DFT results

r²SCAN gives CaCd2 (P6/mmm) a ρ$_{calc}$ of 5.664 g cm⁻³, an average nearest-neighbor distance of 3.043 Å, an a-axis lattice constant of 4.966 Å, a c-axis lattice parameter of 3.637 Å and a mean distance between the cadmium site and the 10 closest atoms of 3.261 Å.
Experiment gives ScN (Fm-3m) a bulk modulus of 221 GPa (powder, synchrotron XRD in a diamond anvil cell to 53.9 GPa). PBEsol predicts that rock-salt ScN (No. 225) has a K$_0$ of 214 GPa.